Within DFT-HSE06, Fr₂PtH₂ (I4/mmm) is found to have a lattice constant a of 4.546 Å, a lattice constant c of 13.76 Å, a density of 7.511 g/cm³, a mean distance to the nearest neighbour of 2.290 Å and a mean distance from Fr to its 5 nearest neighbours of 3.245 Å. A15 Mo₃Si (Pm-3n) was studied in DFT-r2SCAN, where its lattice constant a equals 4.885 Å, its density equals 9.001 g/cm³, its mean distance to the nearest neighbour equals 2.515 Å and its mean distance from Mo to its 14 nearest neighbours equals 2.839 Å. Experiment gives Mo3Si (Pm-3n) a = 4.89 Å and a density of 8.8 g/cm³ (cubic). RhNi₃ (I4/mmm) was studied in DFT-PBEsol, where its lattice constant a equals 3.549 Å, its lattice constant c equals 7.175 Å, its density equals 10.25 g/cm³, its mean distance to the nearest neighbour equals 2.509 Å and its mean distance from Ni to its 12 nearest neighbours equals 2.519 Å. Within DFT-PBEsol, HoGa₂ (Fd-3m) (remark: doubtful: the cells may be in different spin or electronic states, so their differences needn't come from the stated change) is found to have a lattice constant a of 7.657 Å, a density of 9.006 g/cm³, a mean distance to the nearest neighbour of 2.863 Å and a mean distance from Ho to its 16 nearest neighbours of 3.210 Å. marcasite-type RuN₂ was studied in DFT-r2SCAN, where its lattice constant a equals 4.065 Å, its lattice constant b equals 4.888 Å, its lattice constant c equals 2.711 Å, its density equals 7.959 g/cm³, its mean distance to the nearest neighbour equals 1.574 Å and its mean distance from Ru to its 6 nearest neighbours equals 2.085 Å. Measurements on RuN2 (Pnnm) find a = 4.073, b = 4.888, c = 2.707 Å (on the paper's own axes). isoferroplatinum (FePt₃) was studied in DFT-PBEsol (remark: not the ground state), where its lattice constant a equals 3.856 Å, its density equals 18.56 g/cm³, its mean distance to the nearest neighbour equals 2.727 Å and its mean distance from Fe to its 12 nearest neighbours equals 2.727 Å. In experiments on FePt3 (Pm-3m), a = 3.866 Å (X-ray powder diffraction) and the density is 18.42 g/cm³ (isoferroplatinum, calculated from X-ray cell). Ti₂Ir₂SiGe (P-6m2) was studied in DFT-r2SCAN, where its lattice constant a equals 4.210 Å, its lattice constant c equals 5.726 Å, its density equals 10.97 g/cm³, its mean distance to the nearest neighbour equals 2.560 Å and its mean distance from Ti to its 14 nearest neighbours equals 2.827 Å. antiperovskite Sr₃SnO (Pm-3m) was studied in DFT-r2SCAN, where its lattice constant a equals 5.146 Å, its density equals 4.844 g/cm³, its mean distance to the nearest neighbour equals 2.786 Å and its mean distance from Sr to its 2 nearest neighbours equals 2.573 Å. In experiments on Sr3SnO (Pm-3m), a = 5.138 Å (cubic antiperovskite, X-ray diffraction) and the density is 4.78 g/cm³ (perovskite type). Within HSE06+D3, an isolated sheet of GaSe (bilayer, one layer rotated by 180°, Se over deeper-lying Se) is found to have a lattice constant a of 3.772 Å, a mean distance to the nearest neighbour of 2.453 Å, a height between the outermost atoms of 12.93 Å and a spacing of the two layers' centres of 8.188 Å. Within HSE06+D3, an isolated sheet of GeP is found to have a lattice constant a of 3.617 Å, a mean distance to the nearest neighbour of 2.333 Å and a height between the outermost atoms of 4.530 Å. HfPd (P4/nmm) was studied in DFT-r2SCAN, where its lattice constant a equals 3.402 Å, its lattice constant c equals 6.279 Å, its density equals 13.02 g/cm³, its mean distance to the nearest neighbour equals 2.749 Å and its mean distance from Pd to its 14 nearest neighbours equals 3.036 Å. Within r2SCAN+D3(BJ), an isolated sheet of TaNbCSe₂ (two monolayers in the same orientation, selenium above selenium) is found to have a lattice constant a of 3.320 Å, a mean distance to the nearest neighbour of 2.386 Å, a height between the outermost atoms of 15.39 Å and a spacing of the two layers' centres of 9.523 Å.